formula, space group, system, theory, result, measured
LiAuO, I4/mmm, -, MACE-MPA-0+D3(BJ) (machine-learned potential), bulk modulus 80 GPa, -
As2CoAlO6, Pmm2, -, r2SCAN+rVV10, largest spin moment on one atom 2.915 μB, -
Ni2AuAg, Pmm2, -, PBE, net moment 0.20 μB/atom, -
ordered Ga0.5Al1.5O3, Cm, [001] axis strained uniaxially by +0.8%, PBE, calculated band gap 3.88 eV, "Ga0.5Al1.5O3 (alloy, R-3c): band gap 7.88 eV (film, XPS energy-loss onset)"